{"compound": "orthorhombic CaBeNF", "space_group": "I2₁2₁2₁", "method": "r2SCANh", "volume [Å³ per atom]": 11.6}
{"compound": "cubic HfVF₆", "space_group": "Fm3̄m", "experiment": "volume = 16.25 Å³/atom (diffraction)", "method": "DFT (r2SCAN)", "volume [Å³ per atom]": 16.8}
{"compound": "cubic potassium hexaiodotechnetate(IV)", "space_group": "Fm3̄m", "experiment": "K2TcI6 (P21/c): volume = 38.60 Å³/atom (diffraction)", "method": "DFT (r2SCAN)", "volume [Å³ per atom]": 40.7}
{"compound": "lithiophilite (lithium manganese phosphate)", "experiment": "volume = 10.81 Å³/atom (diffraction)", "method": "DFT (r2SCAN)", "volume [Å³ per atom]": 10.7}
{"compound": "cubic Pr₃Pt₃Bi₄", "space_group": "I4̄3d", "method": "DFT (r2SCAN)", "volume [Å³ per atom]": 26.3}
{"compound": "BaMg(CO3)2", "space_group": "R-3m", "experiment": "volume = 12.21 Å³/atom (diffraction)", "method": "r2SCAN+rVV10", "volume [Å³ per atom]": 11.9}
{"compound": "orthorhombic TlAlTe₂", "space_group": "Pnma", "system": "spin-unpolarized", "method": "DFT (r2SCAN)", "volume [Å³ per atom]": 34.7}
{"compound": "hexagonal TlCrSe₂", "space_group": "P6₃/mmc", "method": "BEEF-vdW", "volume [Å³ per atom]": 24.7}
{"compound": "K2NiMnF6", "space_group": "I4/mmm", "method": "r2SCAN+U", "volume [Å³ per atom]": 13.7}
{"compound": "MgCuGa", "space_group": "Imma", "method": "DFT (r2SCAN)", "volume [Å³ per atom]": 15.4}
{"compound": "ellisite (Tl₃AsS₃)", "experiment": "volume = 26.41 Å³/atom (diffraction)", "method": "r2SCANh", "volume [Å³ per atom]": 27.8}
{"compound": "monoclinic BaGd₂F₈", "space_group": "C2/m", "method": "DFT (r2SCAN)", "volume [Å³ per atom]": 14.5}